Within r2SCAN, AlS [R3m] is found to have a shallow-donor binding energy in the hydrogenic effective-mass approximation of 243.5 meV, an effective donor Bohr radius a$_D$ of 4.5 Å and an ε$_{static}$ (point-charge screening) of 6.6.

Within the study of adsorption in HSE06+D4 (starting from r²SCAN+rVV10's structures), the orthorhombic Sr$_2$Bi$_2$Se$_5$ (100) surface [Pnma] (slab: large) is found to have an E$_{ads}$ of CO (HSE06+D4) of -0.36 eV.

tetragonal Sr$_{23}$Ca$_8$HoO$_{32}$ [P4/mmm] was studied in r²SCAN0 (remark: 4f levels left out), where its theoretical E$_{gap}$ equals 0.0 eV.

Within r2SCAN, tetragonal Gd$_2$AsO$_5$ [P4/n] (remark: the magnetic order is undecided) is found to have a site magnetic moment (max.) of 6.85 Bohr magnetons, a J$_s$ of 0.00 T and an energy gain of the FM state over the most stable alternative spin configuration of -2 meV per magnetic atom.

orthorhombic Tb$_3$B$_2$N$_4$ [Immm] was studied in r2SCAN, where its modulus of rigidity (G) equals 109 GPa and its Young's modulus of elasticity equals 272 GPa.

Ti2NiSi2 [C2/m] was studied in r2SCAN, where its ΔH$_f$ equals -0.8 eV/atom.

the monoclinic LaIn$_{15}$Sb$_{16}$ (010) surface [Cm] was studied in r²SCAN+rVV10, where its surface energy per unit area equals 0.5 J/m^2.

Within HSE06, orthorhombic Li$_2$SrTa$_2$O$_7$ [Cmcm] is found to have a theoretical E$_{gap}$ of 3.9 eV. In experiments on it, the optical gap is 3.9 eV (roughly, at an unstated temperature, by diffuse reflectance, on a powder).

Within r2SCAN, orthorhombic CaNi$_2$Al$_5$ [Immm] is found to have a crystal density of 3.65 g/cm³, an energy relative to competing phases of 24 meV/atom, a cohesive energy E$_c$ of 4.18 eV/atom and a DOS(E$_F$) of 0.33 per eV per atom.

Within r2SCAN, monoclinic Sc$_3$MoN$_4$ [P2/c] is found to have a magnetization M of 0.0 Bohr magnetons per atom.

anti-ThCr2Si2-type La$_2$BiO$_2$ was studied in r2SCAN, where its atomic volume equals 24 Å^3/atom.

Within r²SCAN (on a learned potential's structures, which DFT didn't relax again where its forces were small, with any size correction from that potential's own relaxations), pyrochlore Pr$_2$Sn$_2$O$_7$ is found to have a 3D migration barrier of interstitial H of 0.674 eV.

Sc5As4Te [Immm] was studied in r2SCAN, where its atomic volume equals 21 Å^3/atom.

Within optB86b-vdW, trigonal Ge$_2$As$_2$Te$_5$ [P$\bar{3}$m1] is found to have a ΔH$_f$ of 0.0 eV/atom.

monoclinic TlBa$_{16}$Cu$_{15}$O$_{24}$ [Cm] was studied in r²SCANh, where its atomic volume equals 21 Å^3/atom.

Within G₀W₀@r²SCAN, before the exciton, alacranite (As$_8$S$_9$) is found to have a theoretical G0W0 band gap without excitonic effects of 2.84 eV.

the cubic perovskite BaTiO$_3$ (211) surface was studied in r²SCAN+rVV10, where its surface energy per unit area equals 1.2 J/m^2.

Within r2SCAN, MnRuP [P-62m] is found to have a crystal density of 7.75 g/cm³, an energy relative to competing phases of 14 meV/atom, a cohesive energy E$_c$ of 4.97 eV/atom and a DOS(E$_F$) of 0.27 per eV per atom.

Within HSE06, orthorhombic CaSnO$_3$ [Pnma] is found to have an n-type Fermi surface complexity factor N$_v$*K* from HSE06 of 1, a smallest principal electron effective mass (HSE06) of 0.37 m0, a HSE06 conduction-band effective mass in the heavy-mass direction of 0.42 m0, a minimum same-k energy spacing from the lowest conduction band to the next near the conduction band minimum in HSE06 of 2.62 eV, an assured electron complexity factor (HSE06) of 1 and an assured electron density-of-states effective mass (HSE06) of 0.39 m0.

Within r2SCAN, orthorhombic HfTi$_2$C [Cmmm] is found to have a bulk elastic modulus of 140 GPa.

Within an optimally tuned hybrid (PBE-based), thortveitite-type Mg$_2$As$_2$O$_7$ [C2/m] is found to have a tuned amount of Fock exchange in the short range of 32.1 % and a second central moment of the Wannier function used in the tuning procedure of 0.84 Å².

Mg5Rh2 [P63/mmc] was studied in r2SCAN, where its modulus of rigidity (G) equals 34 GPa and its Young's modulus of elasticity equals 89 GPa.

the tetragonal CaAg$_{16}$Mg$_7$Ge$_8$O$_{32}$ (100) surface [I$\bar{4}$] was studied in r2SCAN (remark: perhaps lowered by a distortion), where its surface energy per unit area equals 1.6 J/m^2.

rhombohedral GaAl$_3$O$_6$ [R$\bar{3}$] was studied in r²SCAN+rVV10, where its bulk elastic modulus equals 254 GPa.

Within r2SCAN, orthorhombic Mn$_5$Co$_6$Ga [Cmmm] is found to have an elongation ratio of the Wulff shape of 1.02, an equilibrium crystal shape (ECS) flatness of 1.01, a weighted surface energy of the Wulff shape of 2.248 J/m^2, a formation energy of a 5 nm nanoparticle of 0.052 eV/atom and an equilibrium crystal shape (ECS) sphericity Ψ of 0.96.

Within r2SCAN, cubic CaTh$_{31}$ [Pm$\bar{3}$m] is found to have an atomic volume of 32 Å^3/atom.

the tetragonal In$_3$AlP$_4$ (102) surface [I$\bar{4}$2m] was studied in r2SCAN, where its surface energy per unit area equals 0.8 J/m^2.

Within r²SCAN+rVV10, the cubic BiRhTe (100) surface [P2$_1$3] is found to have a valence band maximum below the vacuum level of 4.7 eV.

Within r2SCAN, monoclinic CuGa$_{15}$Si$_{16}$O$_{48}$ [Cm] is found to have a ΔH$_f$ of -2.4 eV/atom.

Within r²SCAN+rVV10, the orthorhombic SrIn$_2$O$_4$ (410) surface [Pnma] is found to have a surface energy per unit area of 1.5 J/m^2.

TiRh3Zn2 [Cmmm] was studied in r²SCAN+rVV10, where its modulus of rigidity (G) equals 90 GPa and its Young's modulus of elasticity equals 236 GPa.

ZrRh3Ge2 [Pmc21] was studied in r2SCAN, where its modulus of rigidity (G) equals 53 GPa and its Young's modulus of elasticity equals 146 GPa.